First-principles data

NpS2 [P4/nmm] was studied in DFT-PBEsol, where its calculated density equals 9.075 g/cm^3, its ⟨dNN⟩ equals 2.751 Å, its cell parameter a equals 3.853 Å, its c lattice constant equals 7.424 Å and its average distance from the S site to the atoms in its nearest-neighbour shell equals 2.768 Å.
Within DFT-PBEsol, BaCa3O4 [Cmmm, no. 65] (pressure: 3 GPa) is found to have a cell volume per atom of 15 A^3/atom.
TiRuPt2Si5 [P3m1, no. 156] (+1.5% [0001] uniaxial strain) was studied in optB86b-vdW, where its electronic DOS in a window of about ±0.2 eV centered on the Fermi energy equals 0.363 states/eV per atom.
NbNi [Pmma, no. 51] (+2.4% [001] uniaxial strain) was studied in PET-OMat-S (machine-learned potential), where its energy difference ΔE with respect to the unstrained lattice equals 5.792 meV atom⁻¹ and its σ (uniaxial, tension positive) equals 5.167 GPa.
Within DFT (r2SCAN), CaCo5 [P6/mmm, no. 191] (strained +3.6% in shear between [11-20] and [1-100]) (remark: doubtful: the cells may be in different spin or electronic states, so their differences needn't come from the stated change) is found to have an electronic DOS in a window of about ±0.2 eV centered on the Fermi energy of 0.914 states/eV per atom, a spin polarisation in the vicinity of the Fermi level of -77.71 % and a highest spin moment of any atom of 1.825 μB.
Zr3Pb3C4Ge2 [Pmm2, no. 25] was studied in PET-OMAD-S (machine-learned potential), where its lowest ω_opt(Γ) (< 0 if imaginary) equals -63.70 1/cm.
TlI-type SnS (ε_biax = +2% in the (010) plane) was studied in r2SCAN0, where its computed band gap Eg equals 1.9 eV. In experiments on unstrained SnS (α, herzenbergite), the band gap is 1.1 eV (bulk).
Within SevenNet-l3i5 (machine-learned potential), Pt [Fm-3m] is found to have a polycrystalline shear modulus in the Voigt-Reuss-Hill approximation of 56.77 GPa, a VRH Young's modulus of 158.2 GPa, an elastic constant C11 of 295.2 GPa, an elastic constant C12 of 224.1 GPa, an elastic constant C44 of 77.67 GPa and a νH of 0.394. In the lab, Pt (Fm-3m) shows a shear modulus of 63.12 GPa (298 K), a Young's modulus of 165 GPa (298 K), a C11 of 346.7 GPa (single crystal, 300 K), a C12 of 250.7 GPa (cubic, single crystal), a C44 of 76.5 GPa (fcc) and a Poisson's ratio of 0.39.
Within DFT (r2SCAN), Cu2SiSe3 [Cc] (+1.5% biaxial strain in the (100) plane) is found to have a cell parameter a of 6.633 Å, a b-axis lattice constant of 11.91 Å, a c lattice constant of 6.780 Å, a calculated density of 5.142 g/cm^3, a ⟨dNN⟩ of 2.334 Å and a distance from selenium to the closest atom in its first coordination shell of 2.261 Å. As measured, Cu2SiSe3 (Cc) has a = 6.669, b = 11.797, c = 6.633 Å (single crystal, single-crystal X-ray diffraction, on the paper's own axes). As measured, unstrained Cu2SiSe3 (β, monoclinic, Cc) has a density of 5.15 g/cm³.
Within DFT-PBEsol, BaPdO3 [P63mc, no. 186] is found to have a cell volume per atom of 15 A^3/atom.
zircon-type YVO4 ((100) plane strained biaxially by +2%, remaining dimensions unchanged) was studied in hybrid DFT (HSE06), where its computed smallest valence-to-conduction band gap at the same k-point equals 4.487 eV, its directionally averaged hole effective mass (harmonic mean) equals 4.217 m₀ and its average of the two in-plane principal stresses (tension taken as positive) equals 6.558 GPa. Measurements on YVO4 (I41/amd) find an optical gap of 3.78 eV (at an unstated temperature, by optical absorption, on a single crystal).
Ba2RuHgN [P4/mmm, no. 123] was studied in hybrid DFT (HSE06), where its cell volume per atom equals 26 A^3/atom.
FeNiSe [P-3m1, no. 164] was studied in rev-vdW-DF2, where its R at 589 nm equals 51.32 %, its n at 589 nm equals 2.868, its extinction coefficient k at 589 nm equals 2.933, its n at 193 nm equals 1.773 and its extinction coefficient k at 193 nm equals 1.648.
Within HSEsol, MgSnAs2 [Cm, no. 8] is found to have a computed band gap Eg of 0.0 eV.
SrFeHgGa2 [P4/mmm, no. 123] was studied in PBEsol+DMFT (remark: not the ground state), where its computed band gap Eg equals 0.0 eV.
Within DFT (r2SCAN), L12 Fe3Ga [Pm-3m] is found to have a cell volume per atom of 12 A^3/atom. When it is measured, the volume is 12.45 Å³/atom (diffraction).
Within hybrid DFT (HSE06), Sr2Ni6Sn [C2/m, no. 12] (+1% [100] uniaxial strain) is found to have an electronic DOS in a window of about ±0.2 eV centered on the Fermi energy of 0.300 states/eV per atom, an energy difference ΔE with respect to the unstrained lattice of 0.308 meV atom⁻¹ and a σ (uniaxial, tension positive) of 0.426 GPa.
FePt2Pd [Pmmm, no. 47] was studied in DFT-PBEsol (remark: doubtful), where its E_MCA (positive: easy axis, negative: easy plane) equals -0.352 meV atom⁻¹ and its K_MCA (> 0 for an easy axis) equals -3.994 MJ/m³.
In5AsAlP7 [R3m, no. 160] (ε_biax = -1% in the (0001) plane) was studied in OFR2, where its electronic DOS in a window of about ±0.4 eV centered on the Fermi energy equals 0.162 states/eV per atom.
Within PET-OMAD-S (machine-learned potential), Ca4Cu8SnGeAs6 [I-42m] is found to have a bulk modulus B of 82 GPa.
Within vdW-DF2, LaV2O6 [C2/m, no. 12] is found to have a highest spin moment of any atom of 0.506 μB.
Ba4Mg3Al [P4/mmm, no. 123] was studied in PET-OMAD-S (machine-learned potential), where its cell volume per atom equals 38 A^3/atom.
Within optB88-vdW, C3H5AuClN [P21/m, no. 11] is found to have a directionally averaged hole effective mass (harmonic mean) of 3.977 m₀.
Within MACE-MPA-0 (machine-learned potential), AuBe5-type UNi5 (ε_biax = +3% in the (001) plane) is found to have a cell volume per atom of 13 A^3/atom.
Within GLLB-SC, Zn2SnGeN4 [Pmn21] is found to have a CBM effective mass of 0.14 m₀.
Within r2SCAN+D3(BJ), Mg2AgF5 [Cmcm] is found to have a ΔHf of -3.1 eV atom⁻¹.
Ti4AlGa [Cmmm, no. 65] was studied in DFT (LDA), where its electronic DOS in a window of about ±0.2 eV centered on the Fermi energy equals 0.683 states/eV per atom.
Within hybrid DFT (HSE06), NaCu2InTiSe4 [P-42m] (on the lattice of Cu2AgInTiSe4) is found to have a ⟨dNN⟩ of 2.517 Å and a mean distance d_avg of the 4 nearest atoms from the Na site of 2.823 Å.
HfSiO4 [F-43m, no. 216] (+1.2% [110] uniaxial strain) was studied in G0W0+BSE, where its binding energy of the lowest zero-momentum exciton equals 1.243 eV and its n_BSE(589 nm) equals 1.583.
pyrite-type IrO2 (pressure: 20 GPa) was studied in DFT-PBEsol, where its electronic DOS in a window of about ±0.4 eV centered on the Fermi energy equals 0.583 states/eV per atom.
Within OFR2, Ni5Ag3 [Pmm2] is found to have an electronic DOS in a window of about ±0.2 eV centered on the Fermi energy of 1.081 states/eV per atom, a spin polarisation in the vicinity of the Fermi level of -62.98 % and a highest spin moment of any atom of 0.631 μB.
Within hybrid DFT (HSE06), BaCa3S4 [Cmmm, no. 65] (P-1 ordering) is found to have a calculated density of 3.124 g/cm^3, a ⟨dNN⟩ of 2.896 Å, a cell parameter a of 8.355 Å, a b-axis lattice constant of 11.80 Å and a c lattice constant of 4.161 Å.